In experiments on unstrained InBa2O3F (P4/nmm), the band gap is 4.28 eV (powder, diffuse reflectance). With hybrid DFT (HSE06), we obtain for InBa₂O₃F (space group P4/nmm, #129) (+1% (001) biaxial strain) a theoretical band gap of 3.6 eV.
With WC, we obtain for CuAl2AsTe2 (space group I-4m2) a theoretical band gap of 0.8 eV.
With hybrid DFT (HSE06), we obtain for CdK₂Br₂Cl₂ (space group C2/m, #12) (-2.25% (001) biaxial strain) a theoretical band gap of 4.6 eV.
With hybrid DFT (HSE06), we obtain for MoSnTe₄ (space group P6̄m2, #187) (keeping the TiMoTe₄ lattice) a theoretical band gap of 0.0 eV.
Calculations on BaSr5Si2O10 (space group Fmm2) (-1.2% biaxial strain in the (001) plane) with evGW@r2SCAN yield a theoretical band gap of 6.2 eV.
With DFT (r2SCAN), we obtain for AlBaGeF (space group P4/nmm, #129) a theoretical band gap of 0.0 eV.
Experimentally, Ni3Sn (P63/mmc) has a band gap of 0 eV (a metal, no gap). With MGGAC, we obtain for L12 Ni3Sn (space group Pm-3m) a theoretical band gap of 0.0 eV.
With PBE0, we obtain for Ga₂BaSeSTe₂ (space group Ama2, #40) a theoretical band gap of 2.7 eV.
Calculations on SnIrMgLi (space group F4̄3m, #216) with hybrid DFT (HSE06) yield a theoretical band gap of 0.0 eV.
Calculations on layered lithium cobalt dioxide (space group R3̄m, #166) with SCAN0 yield a theoretical band gap of 5.8 eV.
Calculations on GaTaSeCl₄ (space group C2, #5) with rVV10 yield a theoretical band gap of 1.8 eV.
With DFT (r2SCAN), we obtain for InK₂RbCl₄ (space group P2/m, #10) a theoretical band gap of 3.8 eV.
With hybrid DFT (HSE06), we obtain for Zn₂CaSr₂P₄ (space group C2/m, #12) a theoretical band gap of 0.5 eV.
With DFT (PBEsol), we obtain for GaIr₂W (space group P4/mmm, #123) (keeping the TaIr₂Ga lattice) a theoretical band gap of 0.0 eV.
Calculations on ZnCaBaCs₂Se₄ (space group Cm, #8) with DFT (r2SCAN) yield a theoretical band gap of 2.1 eV.
Calculations on LaTaO₄ (lanthanum orthotantalate) (space group I4₁/a, #88) with evGW@r2SCAN yield a theoretical band gap of 7.9 eV.
Calculations on TiPtNiZn (space group I-4m2) with DFT (r2SCAN) yield a theoretical band gap of 0.0 eV.
Calculations on MoTi₃Si₂Ge₂ (space group Pmm2, #25) with DFT (r2SCAN) yield a theoretical band gap of 0.0 eV.
In the lab, BaS2 (C2/c) shows a band gap of 2.7 eV (film, 295 K, optical transmission). With DD-r2SCANH, we obtain for BaS₂ (barium disulfide) (space group I4/mcm, #140) a theoretical band gap of 2.9 eV.
Experiment gives unstrained Ag2GeS3 (Cmc21) a band gap of 1.98 eV (optical absorption edge). With DFT (PBEsol), we obtain for Ag2GeS3 (space group Cc) (-1% biaxial strain in the (010) plane) a theoretical band gap of 0.3 eV.
With DD-PBE0, we obtain for NaLiH4O2BrI (space group Pm) a theoretical band gap of 6.4 eV.
With PBEsol+DMFT, we obtain for NiTe (nickel monotelluride) (space group R3̄m, #166) (ε_[11̄00] = -2%, uniaxial) a theoretical band gap of 0.0 eV.
With hybrid DFT (HSE06), we obtain for SnSTe (space group I2₁2₁2₁, #24) (-3% axial strain along [100] at fixed cross-section) a theoretical band gap of 1.8 eV.
With LAK, we obtain for Al₄HfSc (space group F4̄3m, #216) a theoretical band gap of 0.0 eV.
With hybrid DFT (HSE06), we obtain for BaSr2InO (space group P4/mmm) a theoretical band gap of 0.0 eV.
Calculations on Cu₃TlO₂ (space group P2, #3) with hybrid DFT (HSE06) yield a theoretical band gap of 0.8 eV.
Calculations on W₃B₂ (space group P4/mbm, #127) with MS1 yield a theoretical band gap of 0.0 eV.
With hybrid DFT (HSE06), we obtain for Ag₂As (space group P4/nmm, #129) a theoretical band gap of 0.0 eV.
Calculations on TiPt2Se6 (space group P-3m1) (at 2 GPa) with HISS yield a theoretical band gap of 0.0 eV.
With DFT (r2SCAN), we obtain for Na5CuO2Te (space group P4/mmm) a theoretical band gap of 1.9 eV.
Calculations on RhAsTe (space group Pca2₁, #29) with DD-RSH-CAM+SOC yield a theoretical band gap of 0.7 eV.
Calculations on CaBaAsBr (space group R3̄m, #166) (keeping the BaCaSbBr lattice) with M11-L yield a theoretical band gap of 2.0 eV.